Calculated properties

Task: estimate the rVV10 result for RuNO2F6 (Cmmm) (at 1.5 GPa) (remark: doubtful: it relaxed to a cell whose proportions differ from the given one's by over 8%).
Answer: lowest optical phonon frequency at Γ (imaginary shown as negative) -26.50 cm-1

Task: estimate the HSE06+D3(BJ) result for HfSn3S3Se5 (P3m1) (+0.5% [11-20] uniaxial strain).
Answer: cell volume per atom 23.4 Å3/atom

Task: estimate the GAM result for MnRe3Ga4Si4 (I4mm) (remark: without LO-TO splitting).
Answer: ω_max(Γ) 497 cm-1

Q: What does DFT-PBEsol give for CaLaZnIn (F-43m)?
A: The bulk resistivity at room temperature is 34.9 micro-ohm cm.

Q: What does SG4 give for Ca2CuAl7 (P4mm)?
A: The N(E) within ~0.2 eV of EF is 0.256 states/eV per atom.

Task: estimate the DFT-PBEsol result for MnGa4 (Im-3m) (-1% biaxial strain in the (111) plane).
Answer: N(E) within ~0.4 eV of EF 0.415 states/eV per atom, highest Γ-point phonon frequency of the simulation cell 363.5 cm-1, maximum spin magnetic moment on a single atom 1.000 Bohr magnetons, strain energy 2.299 meV atom⁻¹ and average in-plane normal stress (+ tensile, − compressive) -2.284 GPa
As measured, unstrained MnGa4 (cubic PtHg4 type, Im-3m) has an ordered moment of 0.8 μB (for Mn, 1.5 K, neutron powder diffraction).

Q: What does DFT-HSE06 give for TiMg (P4/nmm) (remark: doubtful)?
A: The N(E) within ~0.2 eV of EF is 0.423 states/eV per atom and the average electron speed at the Fermi level is 3.492 10⁵ m/s.

Q: What does DFT-HSE06 give for Sr2AuCoSi2 (P-4m2) (remark: not the ground state)?
A: The computed band gap is 0.00 eV.

Task: estimate the DFT-PBEsol result for Zr5Zn (P4/mmm).
Answer: lowest optical phonon frequency at Γ (imaginary shown as negative) 62.85 cm-1, basal-plane resistivity due to electron-phonon scattering at 300 K 53.38 micro-ohm cm, phonon-limited electrical resistivity ρc at 300 K 136.7 micro-ohm cm, EPC constant λ 0.937 and electron mean free path at 300 K 1.863 nm

Task: estimate the DFT-r2SCAN result for K2NiF4-type Ca2SiO4 (-1% biaxial strain parallel to (100)).
Answer: cell volume per atom 10.4 Å3/atom
Experimentally, unstrained Ca2SiO4 (P21/c) has a volume of 12.38 Å³/atom (diffraction).

Task: estimate the DFT-PBEsol result for MnPd (Cmmm) (remark: not the ground state).
Answer: total magnetic moment per atom 2.11 Bohr magnetons per atom

Q: What does DFT-r2SCAN give for hexagonal Y2O3 (P-3m1) (under 8 GPa)?
A: The total (electronic + ionic) dielectric constant is 15.8.
In experiments on Y2O3 (Ia-3), the static permittivity is 15 (gate dielectric).

Task: estimate the DFT-r2SCAN result for Pd3PtAg4 (C222).
Answer: cell volume per atom 16.0 Å3/atom

Q: What does HSEsol give for In3NPAs (P3m1) (under 2 GPa)?
A: The N(E) within ~0.2 eV of EF is 0.079 states/eV per atom.

Q: What does PET-OMat-S (machine-learned potential) give for SrAl2C2 (P-3m1) (+1% biaxial strain parallel to (0001))?
A: The orientation-averaged phonon thermal conductivity at 300 K is 16.20 W m⁻¹ K⁻¹, the κ_lat ⊥ c at 300 K is 18.96 W m⁻¹ K⁻¹, the lattice thermal conductivity parallel to c (300 K) is 10.67 W m⁻¹ K⁻¹ and the directionally averaged lattice thermal conductivity at 300 K without isotope scattering is 16.39 W m⁻¹ K⁻¹.

Q: What does DFT-HSE06 give for cubic SrF2 (Fm-3m)?
A: The a-axis lattice constant is 5.821 angstrom, the ρ is 4.231 g/cm3, the mean NN distance is 2.520 angstrom and the average distance between Sr and its 8 nearest neighbours is 2.520 angstrom.
In the lab, it shows a = 5.8 Å and a density of 4.25 g/cm³ (fluorite, directly measured, not X-ray density).

Q: What does r2SCAN+SOC give for MoP (Cmcm)?
A: The cell volume per atom is 14.0 Å3/atom.
In experiments on MoP (P-6m2), the volume is 14.35 Å³/atom (diffraction).

Q: What does DFT-HSE06 give for Al2SiS (I-42d) (-2% [100] uniaxial strain)?
A: The computed minimum vertical band gap is 2.152 eV.

Task: estimate the EAM (force field) result for Ta5W (C2/m).
Answer: cell volume per atom 17.6 Å3/atom

Q: What does DFT-r2SCAN give for cubic antiperovskite Ca3SnO (remark: without LO-TO splitting)?
A: The ω_max(Γ) is 297 cm-1.

Q: What does DFT-r2SCAN give for Zn3Al2S5Se (R3) (-0.5% biaxial strain parallel to (0001)) (remark: without LO-TO splitting)?
A: The ω_max(Γ) is 439 cm-1.

Task: estimate the r2SCAN+SOC result for TiCu4Al3 (P4/mmm).
Answer: cell volume per atom 13.2 Å3/atom

Q: What does HISS give for Rb2PBr5 (I4mm) (remark: without LO-TO splitting)?
A: The ω_max(Γ) is 412 cm-1.

Q: What does DFT-r2SCAN give for PtGe (P4/nmm)?
A: The N(E) within ~0.2 eV of EF is 0.147 states/eV per atom, the unscreened plasma energy averaged over polarisation directions is 4.678 eV, the basal-plane Drude plasma energy ħω_p is 4.674 eV, the Drude plasma frequency for light polarized along c is 4.685 eV, the mean ρ0 × λ over crystal directions is 23.35 10⁻¹⁶ Ω m² and the product of resistivity and electron mean free path in the ab plane is 23.86 10⁻¹⁶ Ω m².

Q: What does DFT-PBEsol give for NaAgSe (P6_3/mmc)?
A: The cell volume per atom is 21.9 Å3/atom.

Q: What does DFT-PBEsol give for Sc3RuAg2 (P4/mmm) (+2% uniaxial strain along [001])?
A: The lowest optical phonon frequency at Γ (imaginary shown as negative) is 76.70 cm-1.

Q: What does rev-vdW-DF2 give for Hf4GeSi (I422)?
A: The N(E) within ~0.4 eV of EF is 0.439 states/eV per atom.

Task: estimate the WC result for ordered Hf0.75Ti0.25Ir (Imm2).
Answer: N(E) within ~0.2 eV of EF 0.692 states/eV per atom

Q: What does SevenNet-l3i5 (machine-learned potential) give for Sr2GeO4 (Ama2) (-3% biaxial strain in the (010) plane)?
A: The cell volume per atom is 15.8 Å3/atom.

Q: What does SevenNet-0 (machine-learned potential) give for La5YIn2N2 (I4/mmm) (remark: without LO-TO splitting)?
A: The ω_max(Γ) is 393 cm-1.

Q: What does DFT-PBEsol give for Si5Ge3 (P-43m)?
A: The orientation-averaged phonon thermal conductivity at 300 K is 74.69 W m⁻¹ K⁻¹ and the directionally averaged lattice thermal conductivity at 300 K without isotope scattering is 87.37 W m⁻¹ K⁻¹.

Task: estimate the DFT (LDA) result for Cu2CdSnS2Te2 (Fmm2) (under 2 GPa) (remark: without LO-TO splitting).
Answer: ω_max(Γ) 302 cm-1